Simulation summary

compound & space group & case & expt. & method & remark & result \\
\hline
SnGe$_5$ & Imm2 & - & - & GFN1-xTB (tight binding) & - & lowest optical phonon at the zone centre (negative if imaginary) 50.94 cm⁻¹ \\
Au$_6$As$_2$O$_6$SeS & R3 & - & - & MACE-MPA-0 (machine-learned potential) & - & shear modulus (Hill average) 6.80 GPa; Young's modulus (Hill average) 18.82 GPa; elastic constant C11 40.93 GPa; elastic constant C12 27.40 GPa; elastic constant C13 18.76 GPa; elastic constant C33 34.09 GPa \\
NbTi$_5$N$_6$ & P-3m1 & - & - & SevenNet-l3i5 (machine-learned potential) & - & lowest optical phonon at the zone centre (negative if imaginary) 94.62 cm⁻¹ \\
TiHfSi & I4/mmm & - & - & DFT-HSE06 & - & volume 17.1 Å³ per atom \\
ordered AlAs$_{0.25}$Sb$_{0.75}$ & Amm2 & - & - & DFT-r2SCAN & - & formation energy -0.33 eV per atom \\
MoPtNi2 & Pmm2 & - & - & SevenNet-0 (machine-learned potential) & - & formation energy -0.21 eV per atom \\
AlNi$_2$ & Fd-3m & - & - & SevenNet-0 (machine-learned potential) & without LO-TO splitting & highest zone-center phonon 392 cm⁻¹ \\
rock-salt ZnO & Fm-3m & -0.5% uniaxial strain along [001] & ZnO (P63mc): highest zone-centre phonon 552 cm⁻¹ (the silent B1 mode, at 10 K, by inelastic neutron scattering, on a single crystal) & PET-OMat-S (machine-learned potential) & without LO-TO splitting & highest zone-center phonon 228 cm⁻¹ \\
InNa$_3$P$_2$ & Ibam & -2% biaxial strain in the (001) plane & unstrained InNa3P2 (P21/c): band gap 1.37 eV (powder, UV-Vis reflectance) & WC & - & theoretical band gap 0.87 eV \\
Al$_3$InP$_3$N & P3m1 & - & - & DFT-HSE06 & - & formation energy -0.50 eV per atom \\
Na2HgSiS4 & I-42m & -4.5% uniaxial strain along [110] & - & DFT-HSE06 & without LO-TO splitting & highest zone-center phonon 553 cm⁻¹ \\
OsFrF$_6$ & R-3m & - & - & r2SCAN+rVV10 & - & magnetic moment 0.38 μB per atom \\
ordered Ga$_{0.5}$In$_{0.5}$N & Pmn2$_1$ & on the lattice of ScInN2 & Ga0.5In0.5N (alloy, wurtzite, P63mc): band gap 1.75 eV (film, 295 K, optical absorption) & TASK & - & theoretical band gap 0.70 eV \\
Al$_4$GeHfO$_{10}$ & Amm2 & - & - & DFT-PBEsol & doubtful & hole mass (harmonic mean over directions) 1.278 m_e \\
SnPb$_3$O$_6$ & R-3 & at 1.5 GPa & - & DFT-PBEsol & - & lowest optical phonon at the zone centre (negative if imaginary) 66.17 cm⁻¹ \\
Al$_2$In$_3$P$_2$Sb$_3$ & R3m & +3% uniaxial strain along [1-100], other dimensions held & - & HSEsol & - & theoretical band gap 0.00 eV \\
Sr2SeTe & P4/mmm & - & - & vdW-DF2 & - & theoretical band gap 2.08 eV \\
Na2CuAg3Cl6 & C2 & - & - & DFT-PBEsol & - & volume 25.0 Å³ per atom \\
Pd$_2$P & Fm-3m & on the lattice of Cu2P & - & DFT-HSE06 & - & density of states within about 0.2 eV of the Fermi level 0.452 states/eV per atom; mean Fermi velocity 8.460 10⁵ m/s \\
SnP & Cm & - & - & r2SCAN+rVV10 & - & density of states within about 0.4 eV of the Fermi level 0.073 states/eV per atom \\
Al$_3$CoFe$_5$Si$_3$ & Imm2 & - & - & DFT (LDA) & doubtful: it includes the strain energy of another functional's geometry & formation energy -0.55 eV per atom \\
magnesium germanium nitride & R-3m & -2% biaxial strain in the (10-10) plane & - & DFT-r2SCAN & - & energy relative to the unstrained cell 12.70 meV/atom; mean in-plane stress, positive in tension -10.69 GPa \\
LiLaSe2 & R-3m & - & - & PBEsol+D3 & - & formation energy -1.79 eV per atom \\
ScCo2Al & Fm-3m & - & - & HSE03 & doubtful: the run may have ended in a false, metastable or unconverged electronic or spin state; without LO-TO splitting & highest zone-center phonon 337 cm⁻¹ \\
Ge$_2$Sn$_4$Se$_5$Te & P3m1 & - & - & MACE-MPA-0 (machine-learned potential) & without LO-TO splitting & highest zone-center phonon 175 cm⁻¹ \\
Co$_2$FeLa & R-3m & - & - & optB86b-vdW & - & density of states within about 0.2 eV of the Fermi level 1.213 states/eV per atom; mean Fermi velocity 2.229 10⁵ m/s; spin polarisation near the Fermi level -25.78 %; largest spin moment on one atom 2.063 μB \\
Y$_2$GeMoO$_8$ & I-4 & - & - & CHGNet 0.3.0+D3(BJ) (machine-learned potential) & without LO-TO splitting & highest zone-center phonon 785 cm⁻¹ \\
W$_3$Nb & Immm & - & - & rev-vdW-DF2 & - & volume 16.3 Å³ per atom \\
RhZrAs & F-43m & - & - & PET-OMAD-S+D3(BJ) (machine-learned potential) & - & lowest optical phonon at the zone centre (negative if imaginary) 198.1 cm⁻¹ \\
B19 TiAu & Pmma & - & ordered moment 0.15 μB (orthorhombic Pmma, for Ti, neutron diffraction) & DFT-HSE06 & - & spin polarisation near the Fermi level -18.80 %; largest spin moment on one atom 1.112 μB \\
ordered AuBr$_{0.5}$I$_{0.5}$ & P4$_2$cm & - & - & MACE-MPA-0+D3(BJ) (machine-learned potential) & - & formation energy -0.22 eV per atom \\
Pd$_3$Nb$_2$ & Immm & +3% uniaxial strain along [010], other dimensions held & - & WC & - & density of states within about 0.2 eV of the Fermi level 0.755 states/eV per atom \\